{"formula": "Li4YTaO6", "sg": "C2", "case": "+0.8% uniaxial strain along [100]", "xc": "GGA-PBEsol", "average volume per atom [Å^3/atom]": 10}
{"formula": "Mg3Zn5O8", "sg": "P3m1", "xc": "GGA-PBEsol", "average volume per atom [Å^3/atom]": 12}
{"formula": "Al3GaPAs3", "sg": "Pmm2", "xc": "PET-OMAD-S (machine-learned potential)", "average volume per atom [Å^3/atom]": 22}
{"formula": "Fe3Co2", "sg": "Fmmm", "case": "under biaxial strain of +1.5% in the (001) plane", "xc": "EAM (force field)", "average volume per atom [Å^3/atom]": 12}
{"formula": "LaYAl2O6", "sg": "I-42m", "xc": "MACE-MPA-0 (machine-learned potential)", "average volume per atom [Å^3/atom]": 11}
{"formula": "Mg2HfGeO6", "sg": "R3", "xc": "MACE-MPA-0 (machine-learned potential)", "average volume per atom [Å^3/atom]": 11}
{"formula": "Sc2BiO4I", "sg": "P4/mmm", "xc": "GGA-PBEsol", "average volume per atom [Å^3/atom]": 19}
{"formula": "SiGe", "sg": "C2/c", "xc": "GGA-PBEsol", "average volume per atom [Å^3/atom]": 19}
{"formula": "Zr2W3N5", "sg": "R-3m", "xc": "GGA-PBEsol", "average volume per atom [Å^3/atom]": 11}
{"formula": "Hg3S2Se", "sg": "P3m1", "case": "under 4 GPa pressure", "xc": "PET-OMAD-S (machine-learned potential)", "average volume per atom [Å^3/atom]": 25}
{"formula": "Ta3Nb4P7", "sg": "C2/m", "xc": "GGA-PBEsol", "average volume per atom [Å^3/atom]": 16}
{"formula": "PbSiAs2", "sg": "R3m", "case": "under 4.5 GPa pressure", "xc": "rev-vdW-DF2", "remark": "doubtful: the cell's symmetry or starting geometry may have kept it from a lower structure", "average volume per atom [Å^3/atom]": 25}
{"formula": "In2Ga5AlN8", "sg": "P3m1", "case": "under biaxial strain of +0.8% in the (0001) plane", "xc": "PET-OMAD-S (machine-learned potential)", "average volume per atom [Å^3/atom]": 12}
{"formula": "In6GaAlN8", "sg": "P3m1", "case": "under biaxial strain of +1.5% in the (0001) plane", "xc": "LDA", "average volume per atom [Å^3/atom]": 14}
{"formula": "Ag9InSbBi", "sg": "P3m1", "xc": "AM05", "average volume per atom [Å^3/atom]": 19}
{"formula": "Fe4SeTe3", "sg": "P4mm", "xc": "PBE+D3(BJ)", "average volume per atom [Å^3/atom]": 20}
{"formula": "H3Cu2O3I", "sg": "R-3m", "xc": "GGA-PBEsol", "remark": "doubtful", "average volume per atom [Å^3/atom]": 12}
{"formula": "MgZn2O3", "sg": "P3m1", "case": "under 12 GPa pressure", "xc": "rigid-ion Morse (force field)", "average volume per atom [Å^3/atom]": 11}
{"formula": "MgSnS2", "sg": "P4/nmm", "xc": "rVV10", "average volume per atom [Å^3/atom]": 27}
{"formula": "CsInNb2O7", "sg": "P4/mmm", "xc": "GGA-PBEsol", "average volume per atom [Å^3/atom]": 15}
{"formula": "sodium bismuth disulfide (NaBiS2)", "sg": "C2/m", "xc": "GGA-PBE", "average volume per atom [Å^3/atom]": 24}
{"formula": "MgZnSeTe", "sg": "Pmm2", "case": "under biaxial strain of +1% in the (001) plane", "xc": "PBEsol+U", "average volume per atom [Å^3/atom]": 27}
{"formula": "Be3MgO4", "sg": "I-42m", "xc": "MACE-MPA-0 (machine-learned potential)", "average volume per atom [Å^3/atom]": 8}
{"formula": "Ga2AlP3", "sg": "P3m1", "case": "P3m1 order with 33% unlike pairs", "xc": "PET-MAD-S 1.6+D3(BJ) (machine-learned potential)", "average volume per atom [Å^3/atom]": 20}
{"formula": "ScGaO3", "sg": "Cm", "xc": "MACE-MPA-0 (machine-learned potential)", "average volume per atom [Å^3/atom]": 12}
{"formula": "Zn4WO7", "sg": "F-43m", "case": "+2% biaxial strain in the (111) plane", "xc": "LDA", "average volume per atom [Å^3/atom]": 13}
{"formula": "ZrSiO4", "sg": "P63mc", "case": "+3% biaxial strain in the (0001) plane", "xc": "GGA-PBEsol", "average volume per atom [Å^3/atom]": 24, "lab value": "unstrained ZrSiO4 (I41/amd): volume = 10.99 Å³/atom (diffraction)"}
{"formula": "Sr2In2AlPb", "sg": "P3m1", "case": "+1.2% uniaxial strain along [1-100]", "xc": "GGA-PBE", "average volume per atom [Å^3/atom]": 31}
{"formula": "TiSi2C3", "sg": "I-4m2", "case": "under biaxial strain of -1% in the (001) plane", "xc": "PET-OMat-S (machine-learned potential)", "average volume per atom [Å^3/atom]": 11}
{"formula": "Mn2CoSn", "sg": "F-43m", "xc": "MACE-MPA-0 (machine-learned potential)", "average volume per atom [Å^3/atom]": 14}
{"formula": "CaLi2", "sg": "I4/mmm", "xc": "MS2", "average volume per atom [Å^3/atom]": 27, "lab value": "CaLi2 (Fd-3m): volume = 28.94 Å³/atom (diffraction)"}
{"formula": "Zn2PI", "sg": "P-6m2", "xc": "GGA-PBEsol", "average volume per atom [Å^3/atom]": 20}